magnesium gallium selenide in R-3m
functional: rVV10
calculated energy band gap: 0.00 eV
experimental value: band gap = 2.2 eV (290 K, optical absorption)

barium antimonate in P4/mmm, +2% biaxial strain in the (001) plane, other dimensions held
functional: DFT-r2SCAN
calculated energy band gap: 0.00 eV

Mg2SiGeSe6 in R3
functional: DFT-HSE06
calculated energy band gap: 1.07 eV

AuK2Cs3Sb2 in R-3m, -1.2% biaxial strain in the (0001) plane
functional: PBEsol+D3(BJ)
calculated energy band gap: 1.02 eV